Simulation summary

Calculations on MgCdZnS3 (Cmc21) with PBE+D3(BJ) yield a harmonic mean of the directional hole effective masses of 0.578 m0. Calculations on Cu at the Co position (Cu_Co) in NiCoO2 (R-3m) (1/7 substitution) with DFT-PBEsol yield a density of states within about 0.4 eV of the Fermi energy of 0.747 states/eV per atom, an electron spin polarization in an energy window around E_F of -7.60 %, a net magnetic moment of the simulation cell (spin only) of 1.841 μB and a highest spin magnetic moment among all atomic sites of 0.490 μB. With PBE0@PBE, we obtain for MgZnO2 (R-3m) a theoretical E_g^dir of 5.563 eV. Measurements on MgZnO2 (alloy, P63mc) find a band gap of 4.5 eV (film). Calculations on Ge3Si5 (Amm2) with DFT-PBEsol yield an arithmetic mean of the Voigt and Reuss shear moduli of 58.03 GPa, a VRH Young's modulus of 141.8 GPa, a Poisson's ratio (Hill) of 0.222, a Vickers hardness (empirical model) of 8.763 GPa, a polycrystalline P-wave velocity of 6.760 km/s and an isotropic aggregate V_S of 4.043 km/s. With DFT (LDA), we obtain for MnP-type NiSi a volume of 11.6 Å^3/atom. In the lab, it shows a volume of 12.15 Å³/atom (diffraction). With DFT (LDA), we obtain for the (100) surface plane of marcasite-type RuAs2 (Pnnm) (10.9 Å thick film) a workfunction of 5.02 eV. With PBE+D3(BJ), we obtain for a neutral Mo interstitial in W3MoS8 (P-6m2) (48-atom cell) a largest displacement of a host atom of 0.967 Å. Calculations on the (110) surface plane of Ta2NbRu3 (P4/mmm) (4.3 Å thick film) with DFT-PBEsol yield a ⟨d_NN⟩ of 2.575 Å, a geometric slab thickness excluding atomic radii of 2.176 Å and a shortest interatomic distance d_min of 2.545 Å. With PW91, we obtain for GeBi2Te4 (R3m) (remark: doubtful) an effective mass of electrons of 0.13 m0. Calculations on a neutral O vacancy defect (Vac_O) (site 1 of 6) in Hf3ZrO8 (Pmm2) (24 atoms per supercell) with r2SCAN+D3(BJ)-ATM yield a theoretical largest gap near E_F of 2.726 eV and a theoretical gap between the highest occupied and lowest unoccupied levels of 1.429 eV. With DFT-PBEsol, we obtain for Zr2Si3Ge5 (I-4m2) a density of states within about 0.4 eV of the Fermi energy of 0.539 states/eV per atom. With r2SCAN+rVV10, we obtain for the (10-10) surface plane of hcp Tc (7.1 Å thick film) a workfunction of 4.60 eV. Measurements on Tc (P63/mmc) find a work function of 4.88 eV (polycrystal). Calculations on the (100) surface plane of orthorhombic WP (5.8 Å thick film) with DFT-PBEsol (remark: doubtful: it includes the strain energy of another functional's geometry) yield an E_surf of 2.50 J/m². Calculations on In4PSbAs2 (Pmm2) with DFT-PBE yield a ΔH_mix relative to In4PSb3 (Pmm2) and In4PAs3 (Pmm2) of 5.845 meV atom⁻¹. Calculations on the (010) surface plane of Ni2GeSi (Pmn21) (10.7 Å thick film) with DFT-PBE yield an E_surf of 1.63 J/m². Calculations on WMo3 (Immm) with DFT (LDA) yield a density of states within about 0.2 eV of the Fermi energy of 0.573 states/eV per atom and a Fermi-surface average of v_F of 7.275 10⁵ m/s.